DFT results

SbGaF6 (R-3)
functional: DFT-HSE06
lowest optical phonon frequency at Γ (imaginary shown as negative): 67.15 cm-1

TaPd2P2 (P-3m1)
functional: DFT-HSE06
lowest optical phonon frequency at Γ (imaginary shown as negative): 114.8 cm-1

Cu4SnBi (F-43m)
functional: r2SCAN+SOC
calculated band gap: 0.00 eV

Ag2FeVS4 (Amm2)
functional: DFT-HSE06
remark: not the ground state
magnetization M: 0.12 μB per atom

TaMoIr2 (Cmmm)
functional: PET-OMAD-S (machine-learned potential)
remark: without LO-TO splitting
highest-frequency Γ mode without LO–TO splitting: 214 cm-1

layered perovskite LiLaTiO4
functional: mBJ
calculated band gap: 3.31 eV

PbHg5Se2Te4 (Cm), at 2 GPa
functional: r2SCAN+rVV10
atomic volume: 32.3 Å³ per atom

TaW2Mo (Immm)
functional: DFT-r2SCAN
atomic volume: 16.3 Å³ per atom

Rh6CuNiAl4 (I4/mmm)
functional: DFT-r2SCAN
crystallographic density Dx: 9.024 g cm⁻³
average nearest-neighbor distance ⟨dNN⟩: 2.546 angstrom
unit-cell parameter a: 4.197 angstrom
unit-cell edge length c: 17.71 angstrom
average distance from Cu to its 14 nearest neighbors: 2.729 angstrom
average distance from Ni to its 14 nearest neighbors: 2.732 angstrom

ordered Sn0.25Ge0.75 (Cmcm)
functional: DFT-HSE06
calculated band gap: 0.00 eV

BaMnWO6 (P312), uniaxial strain ε = +1% along [11-20]
functional: CHGNet 0.3.0 (machine-learned potential)
remark: without LO-TO splitting
highest-frequency Γ mode without LO–TO splitting: 695 cm-1

Cs2K3NaH4F2 (C2)
functional: DFT-r2SCAN
crystallographic density Dx: 2.652 g cm⁻³
average nearest-neighbor distance ⟨dNN⟩: 2.554 angstrom
unit-cell parameter a: 6.534 angstrom
unit-cell parameter b: 13.51 angstrom
unit-cell edge length c: 6.540 angstrom
β (conventional cell): 103.5 degrees

LiRh2Sn (Fm-3m)
functional: DFT-PBEsol
lowest optical phonon frequency at Γ (imaginary shown as negative): 182.6 cm-1

marcasite-type RuSb2 (Pnnm)
functional: DFT (LDA)
atomic volume: 20.5 Å³ per atom
observed: volume 21.05 Å³/atom (diffraction)

CdZn2Se3 (P3m1), at 1.5 GPa
functional: DFT-PBEsol
calculated band gap: 0.79 eV

ZrZnAl2 (P4/mmm), pressurized to 1.5 GPa
functional: SevenNet-0 (machine-learned potential)
remark: without LO-TO splitting
highest-frequency Γ mode without LO–TO splitting: 277 cm-1

Au3Ag2 (C2/m), -1.2% biaxial strain in the (001) plane
functional: EAM (force field)
lowest optical phonon frequency at Γ (imaginary shown as negative): 60.85 cm-1

beta-CsSiH3
functional: DFT-r2SCAN
⟨d⟩ from the Cs site to its 9 NNs: 3.182 angstrom

FeRhCoSi (F-43m)
functional: MACE-MPA-0 (machine-learned potential)
remark: doubtful: the cell is unstable against strain in DFT
longitudinal wave speed cL in a polycrystal: 6.132 km s⁻¹
transverse elastic wave velocity in the polycrystal: 2.741 km s⁻¹
Debye temperature from elastic wave velocities: 399.6 K

TeS2 (R-3m), -1% (0001) biaxial strain
functional: vdW-DF3-opt2
lowest optical phonon frequency at Γ (imaginary shown as negative): 116.0 cm-1

Co2AlSi2 (P-3m1), +2% (0001) biaxial strain
functional: DFT-r2SCAN
atomic volume: 12.4 Å³ per atom

NaScS2 (R3m)
functional: DFT-r2SCAN
calculated band gap: 2.09 eV

Ag8Ge (I4/mmm)
functional: DFT-PBEsol
Debye temperature from elastic wave velocities: 223.7 K

Y3TiO (Pm-3m), cell parameters taken from Y3ZrO
functional: DFT-HSE06
electronic density of states near the Fermi level (within about 0.2 eV): 1.281 states/eV per atom